orthorhombic AlGaSb2 [No. 26] | PBE | lattice constant a: 4.397 Å | lattice constant b: 7.579 Å | lattice constant c: 7.226 Å | density: 4.692 g/cm³ | mean distance to the nearest neighbour: 2.689 Å | shortest distance from Al to its first shell of neighbours: 2.692 Å
monoclinic NiPt3Fe2 [No. 10], +4.5% shear strain between [001] and [010] | PBE | density of states within about 0.2 eV of the Fermi level: 0.960 states/eV per atom | spin polarisation near the Fermi level: -54.80 % | largest spin moment on one atom: 2.998 μB | energy relative to the unstrained cell: 6.207 meV/atom | shear stress: 3.177 GPa
NiCu [Pmmn] | LAK (remark: doubtful: it includes the strain energy of another functional's geometry) | energy relative to the P-6m2 order: -14.12 meV/atom
CrReS6 [P4/m] | PBEsol | volume: 18.9 Å³/atom
MgZnO2 [P3m1] | GW (G₀W₀@PBE) | calculated smallest direct gap: 3.417 eV [expt.: MgZnO2 (alloy, P63mc): band gap = 4.5 eV (film)]
WC-type TaC [P-6m2] | PBE | volume: 11.5 Å³/atom [expt.: TaC (Fm-3m): volume = 11.04 Å³/atom (diffraction)]
wurtzite AlN [No. 186], +1.6% uniaxial strain along [0001], other dimensions held | MEAM (force field) | lowest optical phonon at the zone centre (negative if imaginary): 185.7 cm⁻¹
rhombohedral SnGeSi6 [No. 160], at 3 GPa | LDA | volume: 20.8 Å³/atom
tetragonal Sn2PbSrO6 [No. 121], -1.5% uniaxial strain along [110], other dimensions held | PBE | hole mass (harmonic mean over directions): 1.379 m_e | energy relative to the unstrained cell: 2.567 meV/atom | uniaxial stress, positive in tension: -3.680 GPa
tetragonal Sn2SSe [No. 123], +1.6% uniaxial strain along [100], other dimensions held | WC (remark: without LO-TO splitting) | highest zone-center phonon: 95 cm-1
trigonal In3As2Sb [No. 156], -1.5% uniaxial strain along [11-20] | PBEsol | volume: 30.2 Å³/atom
orthorhombic TiHf2SiO8 [No. 35] | LDA | electron effective mass: 1.33 m_e